Calculated properties

Calculations on the MnFe2Co (11-20) surface (space group P3m1) (3.7 Å film) with PBEsol (remark: doubtful: the cells may differ in a second way, such as a distortion that only some of them made, so their differences needn't come from the stated change) yield a specific surface energy of 3.73 J/m2.
Calculations on neutral interstitial P in Al2NP (space group R3m) (28-atom cell, from the pure elements) with MACE-MPA-0 (machine-learned potential) yield a formation enthalpy of 1.52 eV.
Calculations on As replacing Te (next to 3 W) in WMoS3Te (space group P3m1) (16.7% As) with PBE+D3(BJ) yield a lattice parameter along the a axis of 3.219 Å, a unit-cell edge length c of 24.91 Å, an avg. dopant–NN distance (3 neighbors) of 2.579 Å and a ΔV_atom/V_atom of -1.015 %.
Calculations on the β-gallium sesquioxide (100) surface (17.9 Å film) with PBE yield a CBM depth below vacuum of 4.75 eV. In experiments on it, the electron affinity is 4 eV (single crystal, (100) face, photoemission spectroscopy).
With PET-MAD-S 1.6 (machine-learned potential), we obtain for Zn replacing Ga (site 1 of 2) in defect chalcopyrite mercury gallium telluride (space group I-4) (1 in 10) a substitutional energy of 0.28 eV.
With AM05, we obtain for the α′-digallium trisulfide (010) surface (space group Cc) (9.8 Å film) a valence band maximum below the vacuum level of 5.93 eV.
Calculations on Hf2SSe2Te (space group P3m1) with revPBE+SOC (remark: doubtful) yield a density of states N(E) averaged over approximately EF ± 0.4 eV of 0.186 states/eV per atom.
With r²SCAN, we obtain for Ta substituting for Hf (site 1 of 2) in Hf3ZrO8 (space group Amm2) (1 in 6) (remark: doubtful: two programs disagree under PBEsol) a maximum local spin moment of 0.711 Bohr magnetons.
Calculations on a neutral vacancy on the Ge sublattice (next to 6 Ge) in Ge5As3 (space group Pm-3m) (32-atom cell, Ge-rich) with PBE yield a formation enthalpy of 0.57 eV.
With PBE+D3(BJ), we obtain for a neutral vacancy on the Te sublattice (site 1 of 2) in In4Te2SeS (space group P3m1) (32-atom cell, from the pure elements) a formation enthalpy of 1.77 eV.
Calculations on a sheet of BiSb3Se3Te3 (space group Pm) (3 layers) with PBE+D3 (remark: doubtful: the gap is so narrow that the bands may be crossed or inverted) yield a calculated band-gap energy of 0.12 eV.
Calculations on TaWS2Se2 (space group P3m1) with r2SCAN+D3(BJ) yield a density of states N(E) averaged over approximately EF ± 0.4 eV of 0.350 states/eV per atom.
Calculations on the SrCd (110) surface (space group Pm-3m) (8.4 Å film) with r²SCAN yield a work function Φ of 2.83 eV.
With r²SCAN, we obtain for the S-phase MgCuAl2 (001) surface (14.2 Å film) (remark: doubtful: it includes the strain energy of another functional's geometry) a specific surface energy of 1.54 J/m2.
With r²SCAN, we obtain for a neutral vacancy on the O sublattice (site 3 of 5) in K2TaNbO6 (space group Amm2) (30-atom cell) a mean outward displacement of first-shell atoms from the defect site of 0.082 Å and a displacement d_max of the most displaced host atom of 0.154 Å.
Calculations on K replacing Na in NaTh3 (space group Pm-3m) (1 in 8) with PET-OMat-S (machine-learned potential) yield a substitutional energy of 1.17 eV.
With optB88-vdW, we obtain for 1T-chromium ditelluride a calculated band-gap energy of 0.00 eV.
With PBEsol, we obtain for the wurtzite zinc monoselenide (10-10) surface (6.9 Å film) a specific surface energy of 0.36 J/m2. Experimentally, ZnSe (F-43m) has a surface energy of 0.6 J/m² ((110) face, fracture energy, fracture experiments).
Calculations on the (010) surface of InAlPAs (space group Pm) (14.3 Å film) with PBEsol yield a ⟨dNN⟩ of 2.435 Å, a slab thickness between the outermost nuclei of 12.79 Å and a shortest nearest-neighbor distance of 2.337 Å.
Calculations on a free-standing 2D crystal of ZrSnS4 (space group P2/m) (3 layers) with HSE06 yield a calculated band-gap energy of 0.96 eV.
Calculations on a free-standing 2D crystal of Bi2STe2 with HSE06@PBE yield a CBM depth below vacuum of 4.25 eV.
With PBE+D3(BJ), we obtain for CuSnO2 (space group P4mm) an average volume per atom of 15.3 Å³ per atom.
Calculations on a free-standing 2D crystal of NbSeTe (space group P6_3mc) (1 layer) with rev-vdW-DF2 yield a density of states N(E) averaged over approximately EF ± 0.2 eV of 1.036 states/eV per atom.
With PBEsol, we obtain for NaH4AsO5 (space group P2_1/m) an average volume per atom of 10.3 Å³ per atom. Experimentally, NaH4AsO5 (P21/m) has a volume of 10.66 Å³/atom (diffraction).